formula & symmetry & system & functional & remark & result & observed \\
\hline
hexagonal zinc selenide & - & - & GGA-PBEsol & - & a 3.974 Å; length of lattice vector c 6.530 Å; mass density 5.368 g cm⁻³; average nearest-neighbor distance 2.438 Å; shortest interatomic distance 2.438 Å & a = 3.996, c = 6.55 Å (wurtzite), density = 5.26 g/cm³ (wurtzite, 300 K) \\
TaWN$_{2}$ & Pmm2, No. 25 & - & GGA-PBEsol & - & a 2.866 Å; lattice parameter b 2.886 Å; length of lattice vector c 15.00 Å & - \\
calcite-type zinc carbonate & - & zinc-site antimony (SbZn), 1 of 8 replaced & GGA-PBE & - & a 4.745 Å; length of lattice vector c 15.95 Å; average bond length at the dopant site (6 nearest neighbors) 2.428 Å; change in cell volume per atom 5.829 % & - \\
H-phase Ti$_{2}$AlN & - & - & GGA-PBEsol & - & a 2.966 Å; length of lattice vector c 13.53 Å & a = 2.989, c = 13.614 Å (powder) \\
antimony telluride & R-3m, No. 166 & - & PBE+D3(BJ) & - & a 4.272 Å; length of lattice vector c 29.87 Å & a = 4.258, c = 30.516 Å (tellurantimony) \\
D022 zirconium trialuminide & - & - & GGA-PBE & - & a 3.959 Å; length of lattice vector c 9.018 Å; mass density 4.046 g cm⁻³; average nearest-neighbor distance 2.799 Å; shortest interatomic distance 2.799 Å & ZrAl3 (tetragonal, I4/mmm): density = 4.1 g/cm³ \\
CaB$_{2}$SnO$_{6}$ & R-3, No. 148 & tin-site aluminum (AlSn), 1 of 4 replaced & GGA-PBE & - & a 4.881 Å; length of lattice vector c 16.27 Å; average bond length at the dopant site (6 nearest neighbors) 1.957 Å; change in cell volume per atom -2.035 % & - \\
Ge3N4 & I-43d & C substituting for N, 1 in 16 & GGA-PBE & - & a 6.902 Å; average bond length at the dopant site (3 nearest neighbors) 1.919 Å; change in cell volume per atom 1.032 % & - \\
rock-salt lanthanum arsenide & - & arsenic-site tin (SnAs), 12.5% Sn doping & GGA-PBEsol & - & a 6.151 Å; average bond length at the dopant site (6 nearest neighbors) 3.148 Å; change in cell volume per atom 2.043 % & - \\
Ga$_{3}$PAs$_{2}$ & P3m1, No. 156 & - & GGA-PBEsol & - & a 3.948 Å; length of lattice vector c 9.671 Å; mass density 4.960 g cm⁻³; average nearest-neighbor distance 2.399 Å; average distance from Ga to its 4 nearest neighbors 2.418 Å & - \\
HgZnTe$_{2}$ & P3m1, No. 156 & - & GGA-PBEsol & - & a 4.435 Å; length of lattice vector c 7.326 Å; mass density 6.936 g cm⁻³; average nearest-neighbor distance 2.685 Å; shortest interatomic distance 2.636 Å & - \\
Sc$_{3}$In$_{2}$N$_{5}$ & C2/m, No. 12 & - & GGA-PBEsol & - & a 10.63 Å; lattice parameter b 3.216 Å; length of lattice vector c 7.820 Å; mass density 6.166 g cm⁻³; average nearest-neighbor distance 2.231 Å; β angle of the conventional unit cell 118.9 deg & - \\
Sb2Se2Te & - & As substituting for Te in a sheet, 1 in 7 & GGA-PBE & - & a 4.130 Å; distance between the outermost atomic planes 7.235 Å; average bond length at the dopant site (6 nearest neighbors) 2.979 Å; areal strain based on area per atom -1.038 % & - \\
lithium fluoride & - & - & GGA-PBEsol & - & a 4.006 Å & a = 4.02 Å (X-ray diffraction) \\
ZrTi$_{2}$N$_{3}$ & Immm, No. 71 & - & r²SCAN & - & a 3.088 Å; lattice parameter b 4.383 Å; length of lattice vector c 9.274 Å; mass density 6.060 g cm⁻³; average nearest-neighbor distance 2.136 Å; shortest interatomic distance 2.108 Å & - \\
zirconium nitride & Cmcm, No. 63 & nitrogen-site carbon (CN), 25% C-doped, under -1.5% (11-20) epitaxial strain & GGA-PBEsol & - & a 3.232 Å; lattice parameter b 5.400 Å; length of lattice vector c 5.360 Å; average bond length at the dopant site (6 nearest neighbors) 2.269 Å; change in cell volume per atom 1.201 % & - \\
GaInSb2 & P3m1 & - & GGA-PBE & - & a 4.532 Å; length of lattice vector c 7.483 Å; mass density 5.340 g cm⁻³; average nearest-neighbor distance 2.745 Å; average distance from In to its 4 nearest neighbors 2.836 Å & - \\
NiO & Fm-3m & F substituting for O, 1 in 16 & GGA-PBEsol & doubtful: the cells may be in different spin or electronic states, so their differences needn't come from the stated change & a 4.136 Å; average bond length at the dopant site (6 nearest neighbors) 2.150 Å; change in cell volume per atom 3.115 % & - \\
Sc$_{6}$CdIn & P-6m2, No. 187 & indium-site zinc (ZnIn), 1 of 6 replaced & GGA-PBEsol & - & a 6.315 Å; length of lattice vector c 5.108 Å; average bond length at the dopant site (12 nearest neighbors) 3.096 Å; change in cell volume per atom -0.694 % & - \\
w-boron nitride & P6₃mc & zinc substitutional on boron, 1/18 substitution & GGA-PBEsol & - & a 2.576 Å; length of lattice vector c 4.275 Å; average bond length at the dopant site (4 nearest neighbors) 1.832 Å; change in cell volume per atom 4.381 % & - \\
GeSi$_{2}$O$_{6}$ & C2, No. 5 & - & GGA-PBE & - & a 8.803 Å; lattice parameter b 4.998 Å; length of lattice vector c 5.572 Å; β angle of the conventional unit cell 90.65 deg & - \\
Nb4C3 & R-3m & O substituting for C (site 2 of 2), 1 in 12 & GGA-PBEsol & - & a 3.134 Å; length of lattice vector c 30.27 Å; average bond length at the dopant site (6 nearest neighbors) 2.305 Å; change in cell volume per atom 0.209 % & - \\
Zn2SiGeAs4 & I-4 & Al substituting for Si, 1 in 4 & r²SCAN & - & a 5.627 Å; length of lattice vector c 11.17 Å; average bond length at the dopant site (4 nearest neighbors) 2.436 Å; change in cell volume per atom 0.543 % & - \\
TiSSe & P3m1 & - & PBE+D3(BJ) & - & a 3.419 Å; length of lattice vector c 17.16 Å; mass density 4.556 g cm⁻³; average nearest-neighbor distance 2.450 Å; mean spacing of neighbouring layers 5.721 Å & - \\
NbMoSSe$_{3}$ & P3m1, No. 156 & - & rev-vdW-DF2 & - & a 3.338 Å; length of lattice vector c 12.73 Å & - \\
NiBrI & R3m & - & PBE+D3(BJ) & - & a 3.784 Å; length of lattice vector c 18.30 Å & - \\
tetragonal iron telluride & P4/nmm, No. 129 & - & rev-vdW-DF2 & - & a 3.616 Å; length of lattice vector c 6.474 Å; mass density 7.198 g cm⁻³; average nearest-neighbor distance 2.566 Å; mean spacing of neighbouring layers 6.474 Å & a = 3.825, c = 6.291 Å (PbO structure), density = 6.8 g/cm³ \\
Cd$_{5}$Se$_{3}$Te$_{2}$ & Imm2, No. 44 & - & GGA-PBE & - & a 4.492 Å; lattice parameter b 22.47 Å; length of lattice vector c 6.329 Å; mass density 5.479 g cm⁻³; average nearest-neighbor distance 2.711 Å; shortest interatomic distance 2.674 Å & - \\
Cu2ZnPbS4 & I-4 & - & GGA-PBEsol & - & a 5.449 Å; length of lattice vector c 10.91 Å & - \\
Zr3NbMo2N6 & Cm & - & r²SCAN & - & a 15.54 Å; lattice parameter b 3.106 Å; length of lattice vector c 5.713 Å; mass density 7.737 g cm⁻³; average nearest-neighbor distance 2.200 Å; β angle of the conventional unit cell 90.42 deg & - \\
ZrTi2C3 & P-3m1 & B substituting for C (next to 3 Ti and 3 Zr), 1 in 12 & r²SCAN & - & a 3.173 Å; length of lattice vector c 7.725 Å; average bond length at the dopant site (6 nearest neighbors) 2.293 Å; change in cell volume per atom 0.918 % & - \\
Sn3Se2S4 & - & Zr substituting for Sn (site 1 of 2) in a sheet, 1 in 12 & GGA-PBE & - & a 6.505 Å; lattice parameter b 11.28 Å; distance between the outermost atomic planes 3.287 Å; average bond length at the dopant site (6 nearest neighbors) 2.650 Å; areal strain based on area per atom 0.114 % & - \\